Computed values

crystal, space group, functional, volume per atom [Å³ per atom], observed
Mg3Rh13, Amm2, r²SCAN, 14.2, -
La2Pd3AgGe4, P-4m2, r²SCAN, 19.8, -
ScNi4Rh, F-43m, r²SCAN, 12.5, -
CaMg2Cu2Si2, R-3m, r²SCAN, 17.9, -
C9H6O2, P-1, r2SCAN+rVV10, 9.7, "volume 10.64 Å³/atom (293 K, diffraction)"
Hf3Te4, P63/m, r2SCAN+rVV10, 28.8, -
CoCu3Ga6, P3m1, r²SCAN, 14.3, -
K4CaUSi4O14, P-4n2, r²SCAN, 15.3, -
RbYZnS3, Cmcm, r2SCAN+rVV10, 25.2, -
La2Pt4ZnSb3, P-4m2, r²SCAN, 21.9, -
Mn3OF5, C2/m, r2SCAN+U, 12.3, -
RbNa3(NO3)4, R32, r²SCAN, 13.9, -
FeCo4Ir15, P4/mmm, r²SCAN, 13.6, -
Ba3CeVS6, R-3c, r2SCAN+rVV10, 25.8, -
K4YPu3O12, I4/mmm, r²SCAN, 15.5, -
Mg2Pd5SnSi2, P4/mbm, r²SCAN, 16.3, -
MgIrZn, Imma, r²SCAN, 15.7, -
HfCrAs2, P-3m1, r²SCAN, 18.5, -
La2RhIrGa4, Amm2, r²SCAN, 20.2, -
Tm6CoBi2, P-62m, r2SCAN+rVV10, 25.9, -
Fr2EuF4, I4/mmm, r²SCAN, 24.9, -
LaEuGa3O7, Cmm2, r²SCAN, 14.3, -
AgCu4(PO4)3, C2/c, r²SCAN, 11.3, -
AuIn6Sn2, P-62m, r²SCAN, 25.8, -